First-principles data

Crystal & Symmetry & Theory & Remark & Result & lab value \\
\hline
Hg point defect in the Al$_{13}$Ga$_{19}$In$_{4}$N$_{36}$ host & - & HSE06 configuration-coordinate curves (equal parabolas), with PBE+U band edges corrected to HSE06 & - & E$_{b}$ (hole capture) 0.497 eV & - \\
zinc-blende AlP & F-43m & DFT-HSE06 & - & calculated E$_{gap}$ 2.28 eV & band gap 2.42 eV (298 K) \\
Li–O in 20 nm of Ga20In16N36 & - & VASP (HSE06 on PBE+U geometries) & - & activation energy for electron capture 0.0986 eV; base-10 logarithm of the SRH lifetime τ$_{SRH}$ -8.32 s & - \\
⅔ CH3 + ⅓ H on Ge(111) at −1.5% strain & - & DFT-PBEsol & - & grafting energy E$_{graft}$ 0.304 eV per site & - \\
HfO2: the (−111) surface of monoclinic HfO2 with 1 N, 1 O and 2 H added, structure ddb501 & - & our DFT code (PBEsol) & - & energy difference ΔE with respect to the starting configuration -0.18 eV & - \\
B1 PbTe & - & the study of doping limits (r²SCAN+rVV10, against HSE06's band edges) & - & n-type doping limit (E$_{CBM}$ − E$_{F}$) 0.04 eV; p-type Fermi-level pinning energy above the valence-band maximum -0.34 eV & - \\
GaAlPS & P-3m1 & optB86b-vdW & - & volume 21.2 Å3/atom & - \\
Si: the Si(001) surface with 2 P and 4 H added, structure 0c4691 & - & DFT-r2SCAN & - & energy difference ΔE with respect to the starting configuration -4.47 eV & - \\
NV⁻ center in diamond with 0.55% ¹³C under (+0.5, +0.5, 0)% strain & - & r²SCAN hyperfine tensors in a cluster-correlation expansion & - & T2* (Ramsey) 3.10 µs; spin coherence time T$_{2}$ 1.79 ms & - \\
CsCl-type YCu(111) surface & - & DFT-PBE & - & workfunction 2.97 eV & - \\
HfZr$_{2}$(10-2) surface & Cm & DFT-r2SCAN & - & surface energy per unit area 1.92 J/m² & - \\
PdRhTe$_{2}$ & P-3m1 & BEEF-vdW & - & ΔE$_{f}$ -0.32 eV/atom & - \\
Cs$_{2}$LiCoH$_{6}$ & P-3m1 & DFT-r2SCAN & - & ΔE$_{f}$ -0.37 eV/atom & - \\
La2BiO2 & I4/mmm & r²SCAN+rVV10 & - & magnetic moment 0.00 μB per atom & - \\
10^18.6 cm⁻³ Be-doped BAs from growth at 900 °C and anion share 0.4 & - & VASP (PBEsol with hybrid band edges) & an upper limit & log10 of the compensating charge concentration in cm⁻³ 12 & - \\
Sr2YTaO6 & P21/c & G₀W₀@r²SCAN & - & minimum over k of E$_{c}$(k) − E$_{v}$(k) in r2SCAN-based G0W0 6.18 eV; smallest vertical gap minus band gap by single-shot GW on r2SCAN orbitals 0.03 eV & band gap 4.7 eV (powder, diffuse reflectance) \\
InP: InP with 2 N added, and 2 In and 1 P removed, structure 6262af & - & our DFT code (PBEsol) & - & energy difference ΔE with respect to the starting configuration -1.76 eV & - \\
LiBaPO4 & P63 & DFT-r2SCAN & - & ΔE$_{f}$ -2.93 eV/atom & - \\
NaCl-type ZrP(100) surface & - & DFT-PBE & - & workfunction 3.79 eV & - \\
HfRuGe & P-62m & DFT-r2SCAN & - & ΔE$_{f}$ -0.79 eV/atom & - \\
Mg–As in Ga32In4N36 & - & HSE06 with charge correction, and PBE+U band edges corrected to HSE06 & - & defect level above the VBM 1.162 eV & - \\
ZrNi2Cu2Al8 & Fmmm & DFT-r2SCAN & - & density 5.00 g/cm3; decomposition energy (negative if stable) 30 meV/atom; cohesion energy 4.43 eV/atom; electronic DOS g(E$_{F}$) 0.26 per eV per atom & - \\
10^17.24 cm⁻³ Zn-doped GaP from growth at 710 °C and anion share 0.5 & - & HSE (33% exact exchange) defect energies in mass action & - & log₁₀ of the free-hole density n$_{h}$ in cm⁻³ 17.20; solute supersaturation Δμ -0.568 eV & - \\
Ba$_{5}$NiCuAu$_{3}$ & Cmc2$_{1}$ & the learned potential PET-OMATPES, at its own relaxed structure and not DFT's & - & equilibrium volume predicted by a machine-learned interatomic potential 32.44 Å3/atom; formation energy from a machine learning potential at its own optimized geometries -0.510 eV/atom; ΔE$_{MLIP}$ vs. competing phases (all phases MLIP-relaxed) 59 meV/atom & - \\
YZrSi2 & Pmmn & the learned potential PET-MAD, at its own relaxed structure and not DFT's & - & equilibrium volume predicted by a machine-learned interatomic potential 19.51 Å3/atom; formation energy from a machine learning potential at its own optimized geometries -0.907 eV/atom; ΔE$_{MLIP}$ vs. competing phases (all phases MLIP-relaxed) 48 meV/atom & - \\
Bi$_{2}$Hg$_{5}$Si$_{4}$F$_{36}$ & P-3m1 & HSE06+D3 & - & calculated E$_{gap}$ 3.73 eV & - \\
scheelite-type AgTcO$_{4}$ & - & DFT-r2SCAN & - & calculated smallest direct gap 1.89 eV & - \\
Au$_{2}$TlP$_{2}$ & Cmcm & DFT-r2SCAN & - & ΔE$_{f}$ -0.20 eV/atom & - \\
Ni$_{5}$Al$_{4}$As & P4/mmm & DFT-r2SCAN & - & volume 12.1 Å3/atom & - \\
TiN/AlN/GaN heterostructure under −1.5% strain with an 11-monolayer barrier and In in channel monolayer 2 & - & our DFT code (PBE) & planes in order from the GaN & sheet density 25.2 10¹²/cm²; min. buckling of a nitride atomic layer 0.59 Å; 2D electron gas depth 3.76 Å; subband level spacing ΔE$_{sub}$ 0.977 eV & - \\
1.15-micron-thick AlIn$_{3}$P$_{4}$ with 1E15/cm³ doping & - & band-to-band tunnelling in the simulated diode, from HSE06-matched PBE bands & an upper limit & tunneling current density at breakdown (log10) -20 A/cm² & - \\
MnFeP2 & Pmn21 & DFT-r2SCAN & - & volume 12.1 Å3/atom & - \\